Calculated properties

Crystal; Symmetry; System; Theory; Remark; Result; expt.
WN2 (tungsten dinitride); P-6m2, No. 187; -; DFT (PBE); without LO-TO splitting; highest Γ-point phonon frequency 1057 1/cm; -
sodium lithium selenide NaLiSe2; P-3m1, No. 164; -; DFT (PBEsol); doubtful: the gap is so narrow that the bands may be inverted; conduction-band effective mass 0.19 m_0; -
CdCl2 (cadmium chloride); P-3m1, No. 164; -; GW (G0W0@PBE); -; calculated band gap Eg 5.36 eV; CdCl2 (phase not stated): band gap 6.7 eV (35 K, approximate, onset of interband transition above exciton peak, reflectance)
gamma-dicalcium silicate; Pnma, No. 62; +2% biaxial strain in the (100) plane; DFT (PBEsol); -; "lattice parameter along the a axis 10.97 Å; lattice constant b 6.862 Å; c-axis lattice parameter 5.173 Å; ρ 2.939 g/cc; average nearest-neighbor distance 1.837 Å; shortest bond length from Si to its first coordination sphere 1.645 Å"; "Ca2SiO4 (Pnma): a = 11.211, b = 6.753, c = 5.074 Å (diffraction, on the paper's own axes); unstrained Ca2SiO4 (γ (olivine structure), Pnma): density 2.97 g/cm³ (293 K)"